{"formula": "Li2HfO3", "sg": "C2/c, No. 15", "xc": "r²SCAN", "remark": "without LO-TO splitting", "maximum zone-center phonon frequency (no LO-TO splitting) [cm^-1]": 755}
{"formula": "YNbO4", "sg": "I41/amd", "xc": "r²SCAN", "remark": "without LO-TO splitting", "maximum zone-center phonon frequency (no LO-TO splitting) [cm^-1]": 907, "measured": "YNbO4 (M fergusonite (monoclinic), C2/c): highest zone-centre phonon 832 cm⁻¹ (Raman-active modes only, Raman spectroscopy)"}
{"formula": "BaHg(SCN)4", "sg": "I-4, No. 82", "xc": "r²SCAN", "remark": "without LO-TO splitting", "maximum zone-center phonon frequency (no LO-TO splitting) [cm^-1]": 2139}
{"formula": "CdIn2SiP4", "sg": "I-42m, No. 121", "xc": "r²SCAN", "remark": "without LO-TO splitting", "maximum zone-center phonon frequency (no LO-TO splitting) [cm^-1]": 455}
{"formula": "TaVO5", "sg": "Cmcm, No. 63", "xc": "r²SCAN", "remark": "without LO-TO splitting", "maximum zone-center phonon frequency (no LO-TO splitting) [cm^-1]": 1063}
{"formula": "CsVWO6", "sg": "P4_1, No. 76", "xc": "r²SCAN", "remark": "without LO-TO splitting", "maximum zone-center phonon frequency (no LO-TO splitting) [cm^-1]": 962}
{"formula": "Cs2PdP2", "sg": "Cmcm, No. 63", "xc": "r2SCAN+rVV10", "remark": "without LO-TO splitting", "maximum zone-center phonon frequency (no LO-TO splitting) [cm^-1]": 504}
{"formula": "Bi2MgO3(TeO3)", "sg": "R3, No. 146", "xc": "r²SCAN", "remark": "without LO-TO splitting", "maximum zone-center phonon frequency (no LO-TO splitting) [cm^-1]": 761}
{"formula": "KMgP", "sg": "P4/nmm, No. 129", "xc": "r²SCAN", "remark": "without LO-TO splitting", "maximum zone-center phonon frequency (no LO-TO splitting) [cm^-1]": 347}
{"formula": "BaGeP2Se6", "sg": "P2_1, No. 4", "xc": "r2SCAN+rVV10", "remark": "without LO-TO splitting", "maximum zone-center phonon frequency (no LO-TO splitting) [cm^-1]": 482}
{"formula": "GaOCl", "sg": "Pca2_1, No. 29", "xc": "r2SCAN+rVV10", "remark": "without LO-TO splitting", "maximum zone-center phonon frequency (no LO-TO splitting) [cm^-1]": 712}
{"formula": "Ca3WO6", "sg": "R3, No. 146", "xc": "r²SCAN", "remark": "without LO-TO splitting", "maximum zone-center phonon frequency (no LO-TO splitting) [cm^-1]": 806, "measured": "Ca3WO6 (P21/c): highest zone-centre phonon 810 cm⁻¹ (polycrystal, Raman)"}
{"formula": "NaBiCl4", "sg": "P-1, No. 2", "xc": "r2SCAN+rVV10", "remark": "without LO-TO splitting", "maximum zone-center phonon frequency (no LO-TO splitting) [cm^-1]": 267}
{"formula": "CsPbF3", "sg": "R3m", "xc": "r2SCAN+rVV10", "remark": "without LO-TO splitting", "maximum zone-center phonon frequency (no LO-TO splitting) [cm^-1]": 216}
{"formula": "cubic BaF2", "sg": "Fm-3m", "xc": "r2SCAN+rVV10", "remark": "without LO-TO splitting", "maximum zone-center phonon frequency (no LO-TO splitting) [cm^-1]": 249, "measured": "highest zone-centre phonon 240.9 cm⁻¹ (fluorite, single crystal, 300 K, Raman spectroscopy)"}
{"formula": "Na2LiF3", "sg": "C2/m", "xc": "PBEsol", "remark": "without LO-TO splitting", "maximum zone-center phonon frequency (no LO-TO splitting) [cm^-1]": 399}